[hybrid DFT (HSE06)] Ga2MnSe4 (No. 121): theoretical min. direct gap = 1.98 eV; vs measured: Ga2MnSe4 (I-4): band gap 2.5 eV (single crystal, 298 K, optical absorption edge)
[hybrid DFT (HSE06)] LaBaSbO4 (No. 107): theoretical min. direct gap = 2.44 eV
[hybrid DFT (HSE06)] MgSrK3SbO6 (No. 5): theoretical min. direct gap = 4.54 eV
[r²SCANh] CuBi2O2Br3 (No. 44): theoretical min. direct gap = 0.52 eV, ρ_calc = 7.26 g/cc, ΔE vs. competing phases = 57 meV atom⁻¹